Calculated properties

1. GeSi₂N₄ (space group Pm): PET-MAD-S 1.6 (machine-learned potential) mean atomic volume 11.0 Å³ per atom
2. lutetium gallium aluminum oxide LuGaAl₂O₆ (space group R3): PBE bulk modulus B 182 GPa
3. tetragonal Nb₄N₃: SCAN mean atomic volume 11.8 Å³ per atom
4. ordered In₀.₅Ga₀.₅N (space group Pmc2₁), +1.5% [010] uniaxial strain, lateral dimensions fixed: PBEsol (remark: without LO-TO splitting) ω_max(Γ) 634 1/cm
5. hafnium zirconium titanium selenide HfZrTiSe₆ (space group R3): PBE+D3(BJ) (remark: doubtful) density of electronic states g(E) within roughly 0.2 eV on either side of the Fermi level 0.154 states/eV per atom
6. bismuth(I) iodide (space group F4̄3m): optB88-vdW (remark: doubtful: it includes the strain energy of another functional's geometry) energy per atom referenced to the C2/m structure 889.4 meV atom⁻¹
7. bismuth iron aluminum oxide BiFe₂AlO₆ (space group R3): HSE06 calculated band gap 2.66 eV
8. InBN₂ (space group P3m1): LDA theoretical density 6.305 g/cc, mean NN distance 1.728 Å, cell length a 3.008 Å, c 10.33 Å, average of the 4 shortest interatomic distances from the B site 1.732 Å
9. tantalum(V) oxide (space group Pmmn): PBE calculated minimum direct energy gap 2.941 eV [observed: Ta2O5 (Amm2): band gap 4.0 eV (powder, diffuse reflectance)]
10. matlockite-type bismuthyl iodide: r2SCAN+rVV10 mean atomic volume 24.5 Å³ per atom [observed: volume 24.34 Å³/atom (295 K, diffraction)]
11. gallium aluminum nitride GaAl₂N₃ (space group Cm), Cm ordered phase, 44% dissimilar pairs: MACE-MPA-0 (machine-learned potential) mean atomic volume 11.0 Å³ per atom
12. ReSeTe, nanosheet: MACE-MPA-0 (machine-learned potential) (remark: without LO-TO splitting) ω_max(Γ) 178 1/cm
13. niobium tungsten oxide NbWO₄ (space group Cmmm), shear strain of +4.5% between the [001] and [100] directions: PBEsol mean NN distance 1.993 Å, smallest first-neighbour distance of oxygen 1.959 Å, longest O–X distance (X = first-shell neighbor) 2.083 Å
14. niobium tungsten sulfide NbWS₄, nanosheet, both in-plane lattice constants changed by +2.4%: r2SCAN+SOC density of electronic states g(E) within roughly 0.2 eV on either side of the Fermi level 0.358 states/eV per atom, E_strained − E_unstrained 18.30 meV atom⁻¹, mean normal membrane stress (tension positive) 3.735 N/m
15. B2 ruthenium monoaluminide (space group Pm3̄m), (111) biaxial strain, ε∥ = +2%, ε⊥ = 0: CHGNet 0.3.0 (machine-learned potential) (remark: without LO-TO splitting) ω_max(Γ) 143 1/cm
16. ordered In₀.₅Ga₀.₅Sb (space group P3m1): PBEsol formation enthalpy -0.07 eV atom⁻¹